DFT results

Compound	Space group	Theory	Volume [Å^3/atom]	measured
LiV2O5	Pm	r²SCAN	11.1	LiV2O5 (Cmcm): volume = 12.53 Å³/atom (diffraction)
BaZn2N2	I4/mmm	r2SCAN+rVV10	14.4	-
LaDyRh2	Fm-3m	GGA-PBE	21.7	-
LiLu2NbO6	R3	HSE	12.3	-
KV3O5	P-1	r2SCAN+U	12.0	-
double perovskite Sr2CrRuO6	Fm-3m	r2SCAN+U	11.8	-
NiP2	P21/c	GGA-PBE	13.7	NiP2 (C2/c): volume = 14.59 Å³/atom (diffraction)
KNbO3	R-3	r²SCAN	15.2	KNbO3 (P4mm): volume = 12.98 Å³/atom (diffraction)
Na2ZnCo2O5	P21/m	r²SCAN	9.4	-
Lu3CuBS6Cl	P63mc	r2SCANh	20.1	-
Na2Li2SnO4	Cmcm	r²SCAN	12.6	-
Cs3SbS3	R3c	GGA-PBE	41.4	-
NaSnSb	R3m	r²SCAN	31.9	-
Tm3Au4	R-3	GGA-PBE	21.8	-
rock salt YP	-	GGA-PBE	22.8	volume = 22.69 Å³/atom (diffraction)
CuNiGa4S8	P-4	r²SCAN	20.2	-
ThRhBi	F-43m	r2SCAN+rVV10	25.8	-
RbY2SbS5	P21/c	r2SCAN+rVV10	26.4	-
SrTiWO6	F-43m	r²SCAN	12.8	-
spinel CoCr2O4	-	r²SCAN	10.3	volume = 10.34 Å³/atom (diffraction)
LiScTiO4	Imma	r²SCAN	11.3	-
V3Ir5	Cmmm	GGA-PBE	14.0	-
Ca3Pu2Pb3	P63/mcm	r2SCAN+rVV10	31.4	-
TlCl	Fm-3m	r2SCANh	33.5	TlCl (Pm-3m): volume = 29.68 Å³/atom (diffraction)
SrHgO2	R-3m	r2SCAN+rVV10	19.9	SrHgO2 (P3221): volume = 20.14 Å³/atom (diffraction)
SmMo2Al4	I4/mmm	r²SCAN	17.5	-
CsNdZnO3	P63/mmc	r²SCAN	18.9	-
KCrF3	C2/m	r²SCAN	14.5	volume = 14.55 Å³/atom (diffraction)
Cs2KP7	P1	r²SCAN	33.7	-
Cu2BeSiSe4	Pc	r²SCAN	19.7	-
CrOs3	P63/mmc	r²SCAN	13.4	-
Mn4Fe3Rh2	P-3m1	r²SCAN	13.4	-